Computed values

Q: What does PBEsol+D3(BJ) give for Cs$_{2}$HgCl$_{4}$ (cesium tetrachloromercurate) (P2$_{1}$, No. 4) ((010) plane strained biaxially by +1.6%, remaining dimensions unchanged) (remark: doubtful: it relaxed to a cell whose proportions differ from the given one's by over 8%)?
A: The computed band-gap energy is 2.83 eV.

Q: What does GGA-PBE give for Ge5Sn3 (P3m1)?
A: The volume is 28.4 Å³/atom.

Task: estimate the SevenNet-l3i5 (machine-learned potential) result for the magnesium indium aluminum oxide MgInAlO$_{4}$ (R3m, No. 160) (under 4.5 GPa).
Answer: volume 11.2 Å³/atom

Task: estimate the MACE-MPA-0 (machine-learned potential) result for ZrSiO$_{4}$ (zirconium silicate) (P2, No. 3).
Answer: enthalpy of formation -3.09 eV per atom
Measurements on ZrSiO4 (zircon, I41/amd) find a formation enthalpy of -2033.4 kJ/mol (298 K).

Task: estimate the SevenNet-0 (machine-learned potential) result for Cd$_{6}$S$_{4}$SeTe (P3m1, No. 156).
Answer: elastic tensor component C$_{44}$ 11.63 GPa, ν$_{VRH}$ 0.367, speed of sound (longitudinal, polycrystalline) 3.593 km s⁻¹, polycrystalline transverse sound velocity 1.647 km s⁻¹ and θ$_{D}$^el 181.2 K

Q: What does rigid-ion Morse (force field) give for TiSi2O6 (C2) (+1.5% biaxial strain in the (001) plane)?
A: The strain-induced change in total energy is 1.354 meV per atom and the half-trace of the in-plane stress tensor (compression negative) is 0.956 GPa.

Task: estimate the GGA-PBE result for Ta$_{2}$ZnSn intermetallic (Pmmm, No. 47) ((001) plane strained biaxially by +1.6%, remaining dimensions unchanged) (remark: without LO-TO splitting).
Answer: maximum zone-center phonon frequency (no LO-TO splitting) 178 cm^-1

Q: What does PBE0@PBE give for α-platinum dioxide (P$\bar{3}$m1, No. 164) ((0001) plane strained biaxially by +3.6%, remaining dimensions unchanged)?
A: The computed band-gap energy is 3.17 eV.
When PtO2 (P-3m1) is measured, the band gap is 1.3 eV (film, optical).